Calculated properties

formula; symmetry; system; measured; theory; atomic volume [Å^3/atom]
R-diniobium pentoxide; C2/m; +1% uniaxial strain along [100]; unstrained Nb2O5 (C2/m): volume 14.64 Å³/atom (diffraction); PW91; 14.7